* hexagonal PdSe (P6<sub>3</sub>/mmc, #194): rVV10 average volume per atom 19.2 Å³ per atom; vs experimental value: PdSe (P42/mbc): volume 19.50 Å³/atom (153 K, diffraction)
* BaAgIn6 (P4/mmm): BEEF-vdW average volume per atom 30.0 Å³ per atom
* tetragonal SrCd<sub>2</sub>InGe (I4mm, #107): BEEF-vdW average volume per atom 27.3 Å³ per atom
* tetragonal In<sub>4</sub>N<sub>2</sub>AsSb (P-4m2, #115), uniaxial strain ∥ [100]: +1%: PET-OMat-S (machine-learned potential) average volume per atom 23.5 Å³ per atom
* tetragonal Sc<sub>2</sub>ZrAs<sub>3</sub> (I4/mmm, #139): PET-OMat-S (machine-learned potential) average volume per atom 20.5 Å³ per atom
* K4ThS4 (C2/m): PBEsol average volume per atom 32.3 Å³ per atom
* cubic CrTl (Fd-3m, #227): PBEsol average volume per atom 20.1 Å³ per atom
* V8Cd (I4/mmm): PBEsol average volume per atom 13.7 Å³ per atom
* monoclinic FeTi<sub>2</sub>Si<sub>2</sub> (C2/m, #12): PET-OMat-S (machine-learned potential) average volume per atom 14.0 Å³ per atom
* hexagonal Sr<sub>2</sub>NiAu (P6<sub>3</sub>/mmc, #194): r2SCAN average volume per atom 32.4 Å³ per atom
* rhombohedral Al<sub>2</sub>CF<sub>2</sub> (R-3m, #166): SevenNet-l3i5+D3(BJ) (machine-learned potential) (remark: doubtful: it relaxed to a cell whose proportions differ from the given one's by over 8%) average volume per atom 10.0 Å³ per atom
* tetragonal MgCdO<sub>2</sub> (P4/mmm, #123): MACE-MPA-0 (machine-learned potential) average volume per atom 12.0 Å³ per atom
* tetragonal La<sub>2</sub>Zn<sub>5</sub>In<sub>3</sub> (P-4m2, #115): PBEsol average volume per atom 21.4 Å³ per atom
* orthorhombic Ti<sub>6</sub>NbAl<sub>5</sub> (Cmmm, #65), ε<sub>biax</sub> = +0.8% in the (010) plane: r2SCAN average volume per atom 16.5 Å³ per atom
* monoclinic C<sub>6</sub>H<sub>4</sub>S<sub>4</sub> (P2<sub>1</sub>/c, #14): HSE06+D3(BJ) average volume per atom 13.4 Å³ per atom; vs experimental value: volume 13.96 Å³/atom (150 K, diffraction)
* tetragonal LaScOTe<sub>2</sub> (P4/nmm, #129): revTPSS average volume per atom 25.9 Å³ per atom